Calculations on CsMnBr3 in P63/mmc, no. 194 with HSE06+D3 yield a volume per atom of 31.6 Å3/atom. In the lab, it shows a volume of 32.76 Å³/atom (diffraction).
With BEEF-vdW, we obtain for CsCl-type TmCd a longitudinal elastic wave velocity of 3.23 km/s, a speed of sound (shear) of 1.73 km/s and a Debye temperature TD of 189 K.